BaMo2O4(PO4)2 (P21/c): calculated and measured properties

### Volume
| source | value | notes |
|---|---|---|
| r2SCAN meta-GGA | 13.5 Å³/atom | calculated |
| lab | 13.28 Å³/atom | diffraction |